Simulation summary

Compound & Space group & Case & Theory & Remark & Result & observed \\
\hline
Al$_{2}$InAs$_{2}$P & P3m1, #156 & neutral phosphorus antisite on the arsenic site (P$_\text{As}$) (next to 4 Al), 54-atom supercell, referenced to the pure elements & r2SCAN+D3(BJ) & doubtful: it includes the strain energy of another functional's geometry & defect formation energy -0.12 eV & - \\
tantalum tetratelluride (TaTe$_{4}$) & P4/mcc, #124 & - & DFT (PBE) & - & heat of formation -0.26 eV per atom & - \\
aluminum arsenide (AlAs) & - & slab model of the (110) surface, approximately 14 Å thick & revPBE+D3 & - & CBM depth below vacuum 4.29 eV & - \\
molybdenum ditelluride (MoTe$_{2}$) & P2$_{1}$/m, #11 & antimony dopant on a tellurium site (Sb$_\text{Te}$) (site 3 of 4), 1 in every 16 substituted & DFT-LDA & doubtful: it includes the strain energy of another functional's geometry & ΔE$_{sub}$ 0.67 eV & - \\
YGe$_{2}$InTe$_{5}$ & P3m1, #156 & neutral tellurium vacancy (V$_\text{Te}$) (next to 3 Ge and 3 Y), 36-atom supercell, referenced to the pure elements & DFT-LDA & doubtful: it includes the strain energy of another functional's geometry & defect formation energy 2.55 eV & - \\
VTi$_{3}$O$_{8}$ & P1, #1 & - & r2SCAN meta-GGA & - & maximum spin magnetic moment on a single atom 0.732 μ_B & - \\
theta-aluminum oxide(001) surface & - & 16.3 Å thick film & DFT (PBEsol) & doubtful: it includes the strain energy of another functional's geometry & E$_{surf}$ 2.09 J/m² & Al2O3 (phase not stated): mean surface energy 0.905 J/m² (face) \\
4H-silicon carbide & P6$_{3}$mc, #186 & - & DFT (PBEsol) & - & average volume per atom 10.3 Å³/atom & SiC (51-layer polytype, R3m): volume 10.34 Å³/atom (diffraction) \\
cubic zirconium carbide(001) surface & - & 7.0 Å thick film & DFT (PBEsol) & - & calculated bandgap energy 0.00 eV & - \\
SnZn$_{4}$SiO$_{8}$ & F$\bar{4}$3m, #216 & neutral hydrogen interstitial (H$_\text{i}$), 28-atom supercell & DFT (PBEsol) & - & calculated largest eigenvalue gap in the neighborhood of the Fermi level 1.048 eV; calculated highest occupied to lowest unoccupied eigenvalue gap 0.000 eV & - \\
Fe$_{2}$MoB$_{4}$(001) surface & Immm, #71 & 18.8 Å thick film & LDA (VWN) & - & density of electronic states g(E) within roughly 0.2 eV on either side of the Fermi level 0.585 states/eV per atom; degree of spin polarisation around E$_{F}$ -49.65 %; maximum spin magnetic moment on a single atom 1.406 μ_B & - \\
L12 GaFe$_{3}$(111) surface & Pm$\bar{3}$m, #221 & 8.4 Å thick film & DFT (PBE) & - & work function Φ 4.74 eV & - \\
molybdenum diselenide (MoSe$_{2}$) & - & two-dimensional (2D) nanosheet & PBE0@PBE & - & CBM depth below vacuum 3.05 eV & - \\
TiSTe & - & neutral tellurium vacancy (V$_\text{Te}$) in a sheet, in-plane strain ε$_{xx}$ = ε$_{yy}$ = +3%, 36 atoms per cell & HSE03 & - & net spin magnetization integrated over the cell 2.004 μ_B; maximum spin magnetic moment on a single atom 0.275 μ_B & - \\
B27 titanium monosilicide(001) surface & - & 5.0 Å thick film & r2SCAN meta-GGA & - & E$_{surf}$ 2.53 J/m² & - \\
MgZn2-type Fe$_{2}$Sc & - & - & DFT (PBEsol) & - & a-axis length 4.824 Å; length of lattice vector c 7.922 Å & a = 4.953, c = 8.093 Å (C14 MgZn2 type, polycrystal, X-ray diffraction) \\
MoSeTe & P2$_{1}$/m, #11 & two-dimensional (2D) nanosheet, 1L & PBE+D3(BJ) & - & work function Φ 4.66 eV & - \\
zirconium diarsenide (ZrAs$_{2}$) & Pnma, #62 & (001) slab, 4.5 Å thick film & DFT (PBEsol) & - & E$_{surf}$ 1.24 J/m² & - \\
NiSi$_{3}$P$_{4}$ & Fmm2, #42 & neutral lithium interstitial (Li$_\text{i}$), biaxially strained by +0.75% in the (110) plane, supercell of 32 atoms, pure-element chemical potentials & WC & doubtful: it includes the strain energy of another functional's geometry & defect formation energy 0.43 eV & - \\
GaSn & P63/mmc & - & DFT-LDA & - & density of electronic states g(E) within roughly 0.2 eV on either side of the Fermi level 0.486 states/eV per atom; average v$_{F}$ 10.93 10⁵ m/s & - \\
MoB & I41/amd & (110) surface, 6.6 Å film & PET-OMAD-S (machine-learned potential) & - & E$_{surf}$ 2.85 J/m² & - \\
Ni$_{2}$Zr & Fd$\bar{3}$m, #227 & titanium dopant on a zirconium site (Ti$_\text{Zr}$), dopant: Ti, 12.5% & DFT (PBEsol) & - & density of electronic states g(E) within roughly 0.4 eV on either side of the Fermi level 1.050 states/eV per atom & - \\
Mg$_{4}$S$_{3}$Te & Pm, #6 & - & MACE-MPA-0 (machine-learned potential) & - & bulk modulus B 47 GPa & - \\
Na$_{4}$BrCl$_{3}$ & Pm$\bar{3}$m, #221 & - & DFT (PBEsol) & - & static dielectric constant κ 6.3 & - \\